Within GGA-PBE, NaVS2 in C2/m (+4.5% biaxial strain in the (001) plane, other dimensions held) is found to have a calculated band gap of 0.0 eV.

PbZrO₃ in P4mm, #99 (ε_biax = -0.75% in the (001) plane) was studied in HSE06@PBE, where its calculated band gap equals 3.2 eV.

Ba2YNbO6 in P4/mmm was studied in HSE06@PBE, where its calculated band gap equals 2.2 eV. In experiments on Ba2YNbO6 (Fm-3m), the band gap is 3.8 eV (powder, diffuse reflectance).

Within HSE06@PBE, InAl₃B₂N₆ in P3m1, #156 is found to have a calculated band gap of 2.1 eV.

ZrTiO4 in Cmmm (+0.75% shear strain between [100] and [001]) was studied in r²SCAN, where its calculated band gap equals 2.5 eV. When unstrained ZrTiO4 (alloy, Pbcn) is measured, the band gap is 3.65 eV (diffuse reflectance at room temperature).

Al3InP4 in P-43m (+1% biaxial strain in the (001) plane, other dimensions held) was studied in GW (G0W0 from PBE), where its calculated band gap equals 2.3 eV.

ordered Sn₀.₁₂₅Ge₀.₈₇₅Se in Cm, #8 (+2% [100] uniaxial strain, lateral dimensions fixed) was studied in rev-vdW-DF2, where its calculated band gap equals 0.8 eV.

ordered Mg₀.₅Zn₀.₅O in P3m1, #156 was studied in revPBE, where its calculated band gap equals 1.8 eV. Experimentally, Mg0.5Zn0.5O (alloy, P63mc) has a band gap of 4.5 eV (film).